Simulation summary

1. CdZn4SSe4 (Imm2): Stillinger-Weber (force field) volume per atom 23.1 A^3/atom
2. TiSnF8 (Cmmm): LDA volume per atom 11.6 A^3/atom
3. BaHgO2 (R-3m): PBEsol+D3(BJ) volume per atom 22.5 A^3/atom; vs measured: BaHgO2 (P6322): volume = 20.59 Å³/atom (diffraction)
4. FePb2TaO6 (Fm-3m): BLYP volume per atom 13.7 A^3/atom
5. InGaTe5 (I-4): PET-MAD-S 1.6 (machine-learned potential) volume per atom 34.2 A^3/atom
6. 2H-aluminium phosphide: PBEsol volume per atom 20.4 A^3/atom
7. Sb2Se2Te (R3m): PET-OMAD-S+D3(BJ) (machine-learned potential) volume per atom 26.4 A^3/atom; vs measured: volume = 28.79 Å³/atom (diffraction)
8. Fe4Co6Mn5Ni (Fmmm): PBE (remark: doubtful) volume per atom 11.1 A^3/atom
9. FeB-type hafnium monosilicide: PBEsol volume per atom 16.8 A^3/atom; vs measured: volume = 16.97 Å³/atom (diffraction)
10. CsCl-type IrAl: PET-OMat-S (machine-learned potential) volume per atom 13.7 A^3/atom
11. WMoC (Pna21): MACE-MPA-0 (machine-learned potential) volume per atom 12.6 A^3/atom
12. antifluorite magnesium stannide: PBE volume per atom 26.2 A^3/atom; vs measured: volume = 25.73 Å³/atom (diffraction)
13. Mg2PBr (R3m): PBE volume per atom 28.3 A^3/atom
14. 2H-tantalum(IV) sulfide: PBE+D3(BJ) volume per atom 18.9 A^3/atom; vs measured: volume = 19.18 Å³/atom (diffraction)
15. Ru2Sb2TeS (P21): PET-MAD-S 1.6 (machine-learned potential) volume per atom 20.5 A^3/atom
16. AuAgIn (F-43m): PET-OMat-S (machine-learned potential) volume per atom 23.1 A^3/atom
17. SnSi3Ge3C (Cm): PBEsol volume per atom 19.6 A^3/atom
18. HfNbO4 (Pc): PBE volume per atom 11.3 A^3/atom
19. α-zirconium monosilicide: PBEsol volume per atom 17.3 A^3/atom; vs measured: volume = 17.41 Å³/atom (diffraction)
20. TaNbCN (R3m): PBEsol volume per atom 10.8 A^3/atom
21. In2PAs (Pmn21): PET-OMAD-S (machine-learned potential) volume per atom 26.8 A^3/atom
22. Mg3ZnI8 (P-3m1): rev-vdW-DF2 volume per atom 33.6 A^3/atom
23. VWCN (R3m): PBE volume per atom 9.9 A^3/atom
24. Cd2Bi2S4IBr (Cm): PBEsol volume per atom 25.2 A^3/atom
25. Ga3PAs2 (Imm2): PBEsol volume per atom 21.8 A^3/atom
26. InAl2P3 (P3m1): PET-OMAD-S+D3(BJ) (machine-learned potential) volume per atom 21.4 A^3/atom
27. AuPb4 (Ccce): PBEsol volume per atom 28.2 A^3/atom
28. V2RuFe (P4/mmm): PBEsol volume per atom 12.3 A^3/atom
29. AlIn3BP5 (Cm): PBE volume per atom 21.7 A^3/atom
30. Cd4Se3Te (Pmm2): r2SCAN volume per atom 30.4 A^3/atom
31. ScSbGa2YN5 (Imm2): PET-OMAD-S (machine-learned potential) volume per atom 14.3 A^3/atom
32. Cs3KF4 (Pm-3m): r2SCAN volume per atom 25.6 A^3/atom